First-principles data

r2SCAN+rVV10 predicts that Au2UTe6 [I4/mmm] has a mean atomic volume of 27 A^3/atom.
DFT (r2SCAN) predicts that AcAgO2 [R-3m] has a mean atomic volume of 21 A^3/atom.
r2SCAN+U predicts that Li2MgIn2VO6 [C2/m] has a D_calc of 5.48 g/cc and an energy above the convex hull of competing phases of 115 meV per atom.
a test of r2SCAN's magnetic order (no splitting calculated) predicts that Ba2SmOsO6 [Fm-3m] has a mean altermagnetic spin-splitting energy calculated with the HSE06 hybrid functional of 0.000 eV.
r2SCAN+rVV10 predicts that Fe2SiO3Se [Ima2] has a computed E_g of 0.0 eV.
hybrid DFT (HSE06) gives Pt2TiO6 [P2/m] a ΔH_f of -1.4 eV atom⁻¹.
DFT (PBEsol) predicts that VMn3Al2C2 [P63/mmc] has a D_calc of 5.71 g/cc, an energy above the convex hull of competing phases of 36 meV per atom and a N(E_F) of 0.70 per eV per atom.
r2SCAN+D4 gives CdGaBiSe [P63mc] a D_calc of 6.50 g/cc, an energy above the convex hull of competing phases of 24 meV per atom and a N(E_F) of 0.01 per eV per atom.
HSE06+D3 gives CoSnF7 [P-1] a ΔH_f of -2.4 eV atom⁻¹.
DFT (r2SCAN) predicts that Cs2CuO3 [Cmcm] has a mean atomic volume of 22 A^3/atom.
r2SCAN+U+rVV10 predicts that NiMo2O7 [C2/c] has a mean atomic volume of 11 A^3/atom.
Measurements on LaAlO3 (R-3c) find a bulk modulus of 195.8 GPa (average of Carpenter et al.'s measured elastic constants). DFT (r2SCAN) gives LaAlO3 (lanthanum aluminum oxide) [C2/c] a bulk modulus B of 120 GPa.